Computed values

ZnAl2GeN4 [I-42m] by PET-OMAD-S+D3(BJ) (machine-learned potential) => mean atomic volume 10.7 Å^3/atom
BaSrNb2O6 [Fm-3m], at a pressure of 5 GPa by PET-OMat-S (machine-learned potential) => mean atomic volume 13.6 Å^3/atom
BaPdAlGa [R3m] by hybrid DFT (HSE06) => mean atomic volume 25.6 Å^3/atom
wurtzite ZnO, -2% (10-10) biaxial strain by DFT (r2SCAN) => mean atomic volume 11.6 Å^3/atom; vs observed: unstrained ZnO (P63mc): volume = 11.90 Å³/atom (293 K, diffraction)
K2InGaH4 [Amm2] by MACE-MPA-0 (machine-learned potential) => mean atomic volume 20.7 Å^3/atom
Cs2SrOsO6 [Fm-3m] by DFT-PBEsol => mean atomic volume 16.5 Å^3/atom
Mn2CoNi [I-4m2] by DFT-PBEsol (remark: doubtful) => mean atomic volume 10.7 Å^3/atom
Nb2O5 [Pmmn] by DFT-PBEsol => mean atomic volume 13.9 Å^3/atom; vs observed: Nb2O5 (C2/c): volume = 11.91 Å³/atom (diffraction)
Ti2Pd2InGa [P-6m2] by DFT (r2SCAN) => mean atomic volume 16.2 Å^3/atom
CaPdRuGe2 [I-4m2] by r2SCAN+rVV10 => mean atomic volume 17.9 Å^3/atom
Rb2NaInCl4 [P2/m] by vdW-DF2 => mean atomic volume 33.1 Å^3/atom
Cs2PoBr5Cl [I4mm] by DFT (r2SCAN) => mean atomic volume 37.9 Å^3/atom